Calculated properties

We ran PBEsol on TiVMo2N4 in P-6m2 and found that its average volume per atom is 9.4 Å^3/atom.

When CdSeO4 in Cmcm (uniaxially strained by +0.75% along [100]) is calculated with SevenNet-l3i5 (machine-learned potential), the E_strained − E_unstrained is 0.219 meV per atom and the uniaxial tensile stress (negative in compression) is 0.610 GPa.

In experiments on unstrained As2Te3 (C2/m), the electron mass is 0.36 m_e (300 K). When As2Te3 in C2/m (+1.6% uniaxial deformation along [100], cell otherwise fixed) is calculated with PBE+D3(BJ) (remark: doubtful: the gap is so narrow that the bands may be inverted), the electron effective mass m* is 0.17 m_e.

We ran PBEsol+U on BaCaTi2O6 in Amm2 and found that its average volume per atom is 12.2 Å^3/atom.

Experiment gives unstrained AlPO4 (I-4) a volume of 12.94 Å³/atom (diffraction). We ran LDA on AlPO4 in I-4 (-1.5% biaxial strain parallel to (001)) and found that its average volume per atom is 14.1 Å^3/atom.

We ran r2SCAN on WMoO6 in P21 and found that its d_min(W–first shell) is 1.770 Å and its distance from tungsten to the furthest atom in its first coordination sphere is 2.173 Å.

When Pd6GeSi2 in P-62m (uniaxially strained by +1.5% along [11-20]) is calculated with LAK, the density of states within about 0.2 eV of the Fermi energy is 0.240 states/eV per atom.

When Sn2FeNbO6 in P4/mmm (pressurized to 6 GPa) is calculated with WC, the density of states within about 0.2 eV of the Fermi energy is 0.330 states/eV per atom, the spin polarization near the Fermi level is -56.55 % and the largest local spin magnetic moment μ_spin is 2.490 μ_B.